DFT results

* C3Sr2 [Fdd2]: DFT (r2SCAN) mean atomic volume 19 Å³/atom
* CuF8Sb2 [C2/m]: r²SCAN+U+rVV10 mean atomic volume 15 Å³/atom
* Li2PaScTe4 [P2/m]: r²SCAN+rVV10 mean atomic volume 27 Å³/atom
* IrPdScZr [F-43m]: DFT (r2SCAN) mean atomic volume 18 Å³/atom
* Ca3Cu2Ga3 [Cmcm]: DFT (r2SCAN) mean atomic volume 21 Å³/atom
* Bi2CuKS4 [Cmc21]: DFT (r2SCAN) mean atomic volume 25 Å³/atom [measured: volume 24.71 Å³/atom (diffraction)]
* Co4Ga3Sn [R-3m]: DFT (r2SCAN) mean atomic volume 13 Å³/atom
* Cu2HfK2Te4 [C2/m]: r²SCAN+rVV10 mean atomic volume 28 Å³/atom
* CeI3Li [P21/m]: r²SCAN+U mean atomic volume 39 Å³/atom
* Sr2MnSnO6 [Fm-3m]: r²SCAN+U mean atomic volume 12 Å³/atom
* O7P2Ti [P21/c]: DFT (r2SCAN) mean atomic volume 13 Å³/atom
* CsK2IrO2 [Pnnm]: r²SCAN+rVV10 mean atomic volume 24 Å³/atom
* Cd2F9Fr3K [P-3m1]: DFT (r2SCAN) mean atomic volume 20 Å³/atom
* AuGa2Sc5 [I4/mcm]: DFT (r2SCAN) mean atomic volume 21 Å³/atom
* Bi2O6SrTe [R3]: DFT (r2SCAN) mean atomic volume 18 Å³/atom
* IrSi2 [Cmce]: DFT (r2SCAN) mean atomic volume 15 Å³/atom